Task: estimate the PBEsol result for Ca2NH (space group R-3m).
Answer: volume 15.6 Å³ per atom
Experiment gives Ca2NH (Fd-3m) a volume of 16.28 Å³/atom (293 K, diffraction).

Q: What does LDA give for ZrHfSi2O8 (space group I-4m2)?
A: The volume is 10.6 Å³ per atom.

Q: What does PBEsol give for β-SrCN2 (space group R-3m) (-0.8% biaxial strain in the (0001) plane)?
A: The volume is 16.7 Å³ per atom.
When unstrained SrCN2 (R-3m) is measured, the volume is 17.12 Å³/atom (293 K, diffraction).

Task: estimate the PBEsol result for ScInN2 (space group P4/mmm).
Answer: volume 11.9 Å³ per atom

Q: What does WC give for BN (space group F-43m)?
A: The volume is 5.9 Å³ per atom.
In the lab, it shows a volume of 5.91 Å³/atom (diffraction).

Task: estimate the PBEsol result for RhZn (space group Pm-3m).
Answer: volume 13.2 Å³ per atom

Q: What does PBEsol give for H-phase AlTi2C (at p = 5 GPa)?
A: The volume is 13.2 Å³ per atom.

Q: What does PBEsol give for rhombohedral barium titanium oxide (space group R3m)?
A: The volume is 12.7 Å³ per atom.
In experiments on it, the volume is 12.84 Å³/atom (diffraction).

Q: What does PBE give for Co2IrNb (space group P4/mmm)?
A: The volume is 13.1 Å³ per atom.

Task: estimate the PET-OMat-S (machine-learned potential) result for barium hydride nitride (Ba2NH) (space group R-3m) (biaxially strained by -1% in the (0001) plane).
Answer: volume 24.4 Å³ per atom
When unstrained Ba2NH (R-3m) is measured, the volume is 23.97 Å³/atom (293 K, diffraction).

Task: estimate the GFN1-xTB (tight binding) result for 3C-SiC (space group F-43m) (+0.8% uniaxial strain along [110]).
Answer: volume 11.3 Å³ per atom
In the lab, unstrained SiC (F-43m) shows a volume of 10.35 Å³/atom (diffraction).

Task: estimate the PBEsol result for stishovite (silicon dioxide) (-1.2% [110] uniaxial strain).
Answer: volume 7.8 Å³ per atom
Experiment gives unstrained SiO2 (P42/mnm) a volume of 7.75 Å³/atom (diffraction).

Task: estimate the PBEsol result for zinc-blende beryllium selenide (space group F-43m) (biaxially strained by -1.5% in the (001) plane).
Answer: volume 16.5 Å³ per atom

Q: What does PBEsol give for W7Ta (space group Im-3m)?
A: The volume is 15.9 Å³ per atom.

Task: estimate the WC result for GaBP2 (space group P3m1) (at 3 GPa).
Answer: volume 15.3 Å³ per atom

Q: What does PET-OMAD-S (machine-learned potential) give for NbRuSi (space group F-43m)?
A: The volume is 16.7 Å³ per atom.